Calculated properties

compound, space group, case, functional, remark, net spin moment [μB/atom], observed
intermetallic LuMnNi4In2, "R-3m, rhombohedral", -, PBE, -, 0.53, -
Co2GeSi, P4/mmm, at 8 GPa, LDA (VWN), -, 0.17, -
PbSrFeBiO6, "F-43m, cubic", under 4 GPa, HSE06, -, 0.31, -
Fe4CoPt5, P4/mmm, -, LDA, -, 1.46, -
L10 NiFe, "P4/mmm, tetragonal", "-4.5% equibiaxial strain in (001), other strain components zero", PBEsol, -, 1.45, "unstrained Fe0.5Ni0.5 (alloy, Fm-3m): saturation moment per atom 1.65 μB (magnetisation)"
GeVS2Se2, -, "sheet, on the lattice of TiVS2Se2", PBEsol, doubtful, 0.06, -
Sr2RuSnO6 (strontium ruthenium tin oxide), "C2/m, monoclinic", (100)-plane biaxial strain: +1%, PBE, -, 0.20, -
SnVS4 (tin vanadium sulfide), -, atomically thin sheet, r2SCAN+rVV10, -, 0.16, -
ScBi2FeO6, R3, -2% biaxial strain in the (0001) plane, PBEsol+U, -, 0.50, -
intermetallic Ni3Cu4, "C2/m, monoclinic", under uniaxial strain of +1% in the [010] direction, PBEsol, -, 0.03, -
YCrAl3, Pnma, -, PBE, -, 0.47, -
NaLiMn3O6, C2, -, r2SCAN+rVV10, -, 0.45, -
CrAuO2 (chromium gold oxide), "R-3m, rhombohedral", under 10 GPa, HSE03, -, 0.75, -
intermetallic Co2CuNi, "Cmmm, orthorhombic", -, PBEsol, -, 0.95, -
intermetallic Co5Cu, "P-6m2, hexagonal", (0001)-plane biaxial strain: +3%, PBE, -, 1.34, -
CrOBr, -, "sheet, -3% biaxial strain in its plane", optB86b-vdW, -, 1.00, -